PdLaSb₂, (100) surface slab, t ≈ 9 Å, outermost Sb atoms replaced with Bi | GGA-PBEsol | density of states within about 0.2 eV of the Fermi level 0.636 states/eV per atom
MgZr5In6 [P-1] | r²SCAN | lattice constant a 5.454 Å | lattice constant b 6.276 Å | lattice constant c 8.275 Å
Eu2O2S [P-3m1], (10-11) surface, 5.9 Å film | HSE (remark: doubtful: it includes the strain energy of another functional's geometry) | surface energy 1.54 J/m²
MnFeNiGa [F-43m] | r²SCAN | net magnetic moment 1.03 μB per atom [experimental value: saturation moment per atom 0.8625 μB (5 K, SQUID magnetometry)]
Cd₂Mg₂S₂TeSe [P4/mmm] | GGA-PBEsol | calculated band gap 0.00 eV
Cd₄S₃Te [Cm], (010) slab, film thickness 6.4 Å | HSE | calculated smallest direct gap 2.708 eV
BiNi₂LaAs [P4/nmm] | GGA-PBEsol | formation energy -0.67 eV per atom
Zn₃Rh₄Mg [R3̄m], (112̄0) slab, film thickness 4.2 Å | r²SCAN | mean distance to the nearest neighbour 2.568 Å | distance between the film's outermost nuclei 2.921 Å | shortest distance between two atoms 2.547 Å